HSE06 predicts that the (11-20) surface of wurtzite HgTe (space group P63mc) (11.5 Å film) has a calculated band gap Eg of 1.2 eV. Experimentally, bulk HgTe (F-43m) has a band gap of 0 eV (a semimetal, at an unstated temperature). PBE gives the (0001) surface plane of Ir2ZnSi2 (space group P-3m1, no. 164) (11.0 Å film) a calculated band gap Eg of 0.0 eV. SevenNet-0 (machine-learned potential) predicts that a neutral Ti vacancy (VTi) (5-fold site) in ordered Ba0.5Sr0.5TiO3 (space group P4mm, no. 99) (30-atom cell, from the pure elements) has a ΔEf of 13.7 eV. LDA predicts that Si4GeC3 (space group P-43m, no. 215) has a ΔE_mix vs. F-43m SiGe and F-43m SiC of 392.9 meV/atom. PET-OMat-S (machine-learned potential) gives substitutional S on the Br site (SBr) in CsBr (caesium bromide) (space group I4/mmm, no. 139) (under -1.5% of biaxial strain in the (001) plane, 1 in 16) a substitutional energy of 2.8 eV. PET-OMat-S (machine-learned potential) gives Ba (barium metal) (space group Im-3m, no. 229) an isotropic shear modulus μ (Hill approximation) of 3.63 GPa, a Young's modulus (Voigt–Reuss–Hill average) of 9.53 GPa, an elastic stiffness coefficient c11 of 9.51 GPa, an elastic stiffness coefficient c12 of 8.00 GPa, an elastic stiffness coefficient c44 of 8.81 GPa and a Poisson's ratio νH in the Hill approximation of 0.313. In the lab, it shows a shear modulus of 5 GPa, a Young's modulus of 12.4 GPa (bcc), a C11 of 12.6 GPa (single crystal), a C12 of 8 GPa (single crystal), a C44 of 9.5 GPa (single crystal) and a Poisson's ratio of 0.28 (bcc). PBE gives the (010) surface plane of ordered Hf0.5Ti0.5O2 (space group P21/m, no. 11) (7.7 Å film) a VBM depth below vacuum of 7.4 eV. PBEsol gives Si substituting for Sb (next to 1 Al and 3 Ga) in InGaAlSb3 (space group P3m1) (1 in 12) a calculated highest occupied to lowest unoccupied eigenvalue gap of 0.000 eV. PBE0@PBE gives the (010) surface of Na2CdSnSe4 (space group C2/m) (9.9 Å film) a calculated band gap Eg of 2.0 eV. r²SCAN+D4 predicts that a 2D form of Sb2SeTe2 (space group R3m, no. 160) (1 layer) (remark: doubtful) has a VBM depth below vacuum of 5.1 eV. PBE predicts that a (0001) thin film of Co (cobalt metal) (about 12 Å thick) has a work function of 4.9 eV. PET-OMAD-S (machine-learned potential) gives a neutral Mo vacancy (VMo) in TaMoS2Se2 (space group P-6m2, no. 187) (24-atom cell, from the pure elements) (remark: doubtful: it includes the strain energy of another functional's geometry) a ΔEf of 5.3 eV.